{"formula": "InP", "sg": "P42/mnm, #136", "xc": "PBEsol", "remark": "without LO-TO splitting", "highest-frequency Γ mode without LO–TO splitting [cm^-1]": 341, "experimental value": "InP (zinc blende (B3), F-43m): highest zone-centre phonon 306.9 cm⁻¹ (confocal micro-Raman)"}
{"formula": "RhCu2Al3", "sg": "Cmmm, #65", "xc": "PBEsol", "resistivity ρ at 300 K [μΩ·cm]": 9}
{"formula": "SrAgSCl", "sg": "P4/nmm", "case": "+2.4% uniaxial strain along [001]", "xc": "r²SCAN", "a-axis lattice constant [Å]": 4.408, "cell length c [Å]": 9.582, "mass per unit volume [g/cm³]": 4.691, "⟨d_NN⟩ [Å]": 2.806, "minimum first-shell coordination distance d_min of S [Å]": 2.712, "longest S–X distance (X = first-shell neighbor) [Å]": 2.712}
{"formula": "Heusler TiCo2Al", "case": "biaxially strained by +3.6% in the (001) plane", "xc": "TASK", "remark": "doubtful", "density of electronic states g(E) within roughly 0.2 eV on either side of the Fermi level [states/eV per atom]": 0.333, "average Fermi velocity [10⁵ m/s]": 4.246, "spin polarization near the Fermi level [%]": 66.10, "maximum site-projected spin moment [μB]": 0.990, "experimental value": "unstrained TiCo2Al (Fm-3m): ordered moment 0.35 μB (for Co)"}